First-principles data

Calculations on trigonal LiAlN [#164] with r2SCAN meta-GGA yield a calculated band gap of 0.96 eV.
With r2SCAN meta-GGA, we obtain for tetragonal WO3 [#129] a calculated band gap of 0.94 eV. When WO3 (P21/c) is measured, the band gap is 2.7 eV.
With r2SCAN+U, we obtain for CuMn2AlO6 [C2/c] a calculated band gap of 1.33 eV.
Calculations on rhombohedral Fr3K2CuSb2 [#166] with HSE06 hybrid DFT yield a calculated band gap of 1.44 eV.
Calculations on cubic Lu3AsS3 [#221] with HSE06 hybrid DFT yield a calculated band gap of 0.89 eV.
With r2SCAN meta-GGA, we obtain for hexagonal Al5C3N [#194] a calculated band gap of 1.83 eV. Experimentally, Al5C3N (alloy, P63/mmc) has a band gap of 2.2 eV.
With HSE06 hybrid DFT, we obtain for Ba7Bi2V6O25 [P1] a calculated band gap of 4.04 eV.
Calculations on orthorhombic Sr5Bi2O2 [#55] with G0W0 with spin-orbit coupling yield a calculated band gap of 1.54 eV.
With r2SCAN meta-GGA, we obtain for orthorhombic LuCoC2 [#38] a calculated band gap of 0.00 eV. When it is measured, the band gap is 0 eV (a metal, no gap).
Calculations on rhombohedral Sb32O45 [#160] with r2SCAN+rVV10 yield a calculated band gap of 2.38 eV.
With HSE06 hybrid DFT, we obtain for triclinic Ca8In2O11 [#2] a calculated band gap of 4.73 eV.
With HSE06 hybrid DFT, we obtain for Ba3Sb2O8 [R-3m] a calculated band gap of 4.64 eV.
Calculations on CsRbLiGaAs2 [Cmce] with HSE06+D3 yield a calculated band gap of 1.53 eV.
With DD-RSH-CAM with spin-orbit coupling, we obtain for Cs4Li4Cu2Ga2Se5S3 [C2] a calculated band gap of 3.82 eV.
Calculations on Mn5FeCr6N12 [P4mm] with HSE06 hybrid DFT yield a calculated band gap of 0.00 eV.
Calculations on W3MoC4 [P-6m2] with DFT (PBEsol) yield a calculated band gap of 0.00 eV.
With GW (G0W0@r2SCAN), we obtain for tetragonal La2LuGa4AlO12 [#142] (start: r²SCAN) a calculated band gap of 5.86 eV.
Calculations on triclinic Ag15MgCd8AlGe7Se32 [#1] with HSEsol yield a calculated band gap of 0.73 eV.
With r2SCAN+U+rVV10, we obtain for triclinic Ni3Mo4O15 [#2] a calculated band gap of 2.58 eV.
Calculations on tetragonal ordered Hg0.375Cd0.125Zn0.5Se [#81] with r2SCAN+rVV10 yield a calculated band gap of 0.64 eV.
With HSE06 hybrid DFT, we obtain for orthorhombic LuWN3 [#60] a calculated band gap of 3.12 eV.
Calculations on triclinic MgAl2Si10O24 [#1] with HSE06 hybrid DFT yield a calculated band gap of 5.99 eV.
With r2SCANh, we obtain for tetragonal ZnIn2SnSb4 [#121] a calculated band gap of 0.49 eV.
With r2SCAN meta-GGA, we obtain for hexagonal Nb14CoAl6C7 [#176] a calculated band gap of 0.00 eV.
With HSE06 hybrid DFT, we obtain for tetragonal Ga2SeO6 [#136] a calculated band gap of 2.35 eV.
With HSE06 hybrid DFT, we obtain for rhombohedral LiCuO2 [#166] a calculated band gap of 2.38 eV.
Calculations on rhombohedral CsSc3Th2Se6 [#166] with r2SCAN meta-GGA yield a calculated band gap of 0.00 eV.
With HSE06 hybrid DFT, we obtain for rhombohedral ThMo6Se8 [#148] a calculated band gap of 1.19 eV.
With HSE06 hybrid DFT, we obtain for δ-Gd2Si2O7 [#62] a calculated band gap of 6.87 eV.
With HSE06+D3, we obtain for trigonal GaNHF [#164] a calculated band gap of 4.08 eV.
Calculations on orthorhombic LaReO4(CO3) [#45] with HSE06 hybrid DFT yield a calculated band gap of 4.78 eV.
With HSE06 hybrid DFT, we obtain for Tl2Mg5Te8 [I-4m2] a calculated band gap of 0.80 eV.